DFT results

Task: estimate the PBE0 result for HgGaAlTeS2Se in P1.
Answer: theoretical band gap 2.66 eV

Q: What does r2SCAN give for cubic In4Sb3N in P-43m?
A: The theoretical band gap is 0.00 eV.

Task: estimate the r2SCAN+D4 result for monoclinic InAl3Sb2As2 in Cm ((010)-plane biaxial strain: +1.6%, cell clamped out of plane).
Answer: theoretical band gap 0.25 eV

Q: What does PBEsol give for Ni9Fe2Sn in Immm?
A: The theoretical band gap is 0.00 eV.

Task: estimate the PBEsol result for C15 TiCo2 ((110)-plane biaxial strain: +3%, cell clamped out of plane).
Answer: theoretical band gap 0.00 eV

Task: estimate the mBJ result for Rb2Li4PSb in Pmm2.
Answer: theoretical band gap 1.68 eV

Task: estimate the DD-r2SCANH result for trigonal LaTiTaO6 in P-31c.
Answer: theoretical band gap 6.03 eV

As measured, ZnTe (P63mc) has a band gap of 2.3 eV (nanostructure, micro-photoluminescence of single nanowires at room temperature).
Task: estimate the HSE06 result for wurtzite ZnTe (+0.75% isotropic strain within the (10-10) plane).
Answer: theoretical band gap 2.16 eV

Q: What does LDA give for Li4Si2SeS5 in P1?
A: The theoretical band gap is 3.10 eV.

Task: estimate the HSE06 result for hexagonal Ti3ZnAl3Si2 in P-62m (using the Sc3ZnAl3Si2 cell parameters).
Answer: theoretical band gap 0.00 eV

Task: estimate the LDA result for monoclinic HfPt3S3Se5 in Pm.
Answer: theoretical band gap 0.16 eV

Task: estimate the HISS+SOC result for rhombohedral CsK2Au3Bi2 in R-3m (using the CsRb2Au3Bi2 cell parameters).
Answer: theoretical band gap 1.38 eV